{"compound": "LaAuS2O", "space_group": "P21", "method": "DFT (r2SCAN)", "mean nearest-neighbor distance d_NN(O) [Å]": 2.059, "mean nearest-neighbor distance d_NN(S) [Å]": 2.329}
{"compound": "B₂NP", "space_group": "P3m1, #156", "system": "(101̄0) plane strained biaxially by +1%", "method": "hybrid DFT (HSE06)", "volume [A^3/atom]": 8.8}
{"compound": "Sn₂Ba", "space_group": "Fd3̄m, #227", "method": "PBEsol+D3(BJ)", "remark": "doubtful", "D(E) averaged from about 0.2 eV below to about 0.2 eV above E_F [states/eV per atom]": 0.529}
{"compound": "WNbSi", "space_group": "Pmmn", "method": "hybrid DFT (HSE06)", "D(E) averaged from about 0.2 eV below to about 0.2 eV above E_F [states/eV per atom]": 0.378}
{"compound": "Ba4MgSn", "space_group": "P4/mmm", "method": "DFT (LDA)", "D(E) averaged from about 0.2 eV below to about 0.2 eV above E_F [states/eV per atom]": 0.830}
{"compound": "Zr₂SiGeO₈", "space_group": "I4̄m2, #119", "system": "(110) plane strained biaxially by +2%", "method": "DFT (LDA)", "volume [A^3/atom]": 11.2}
{"compound": "TiP2O6F2", "space_group": "P-3m1", "system": "+1.5% biaxial strain in the (0001) plane, other dimensions held", "method": "r²SCAN+D3(BJ)", "lowest optical-branch frequency at the BZ center (negative for an imaginary mode) [cm⁻¹]": 37.43}
{"compound": "lithium niobate-type magnesium metatitanate", "method": "rigid-ion Morse (force field)", "incompressibility [GPa]": 195, "experimental value": "MgTiO3 (R-3): bulk modulus = 161 GPa (single crystal, high-pressure single-crystal X-ray diffraction)"}
{"compound": "GaIn₃As₄", "space_group": "P4̄m2, #115", "system": "(110) plane strained biaxially by -0.75%", "method": "BEEF-vdW", "strain energy [meV/atom]": 0.666, "half-trace of the in-plane stress tensor (compression negative) [GPa]": -0.515}
{"compound": "t-elemental selenium", "system": "(101̄0) plane strained biaxially by -1.5%", "method": "HSE06+D3", "calculated direct gap E_g,dir [eV]": 2.581, "experimental value": "unstrained Se (P3221): smallest direct gap = 1.95 eV (at an unstated temperature)"}
{"compound": "SnCu₁₀Ge", "space_group": "C2/m, #12", "method": "DFT (r2SCAN)", "D(E) averaged from about 0.4 eV below to about 0.4 eV above E_F [states/eV per atom]": 0.276, "maximum zone-centre phonon frequency ω_max of the modelled cell [cm⁻¹]": 239.7, "enthalpy of mixing ΔH_mix from the Cmmm end members Cu₅Ge and Cu₅Sn [meV/atom]": 7.164}
{"compound": "PbB2GeO6", "space_group": "R-3", "method": "B3LYP", "calculated band gap [eV]": 5.67}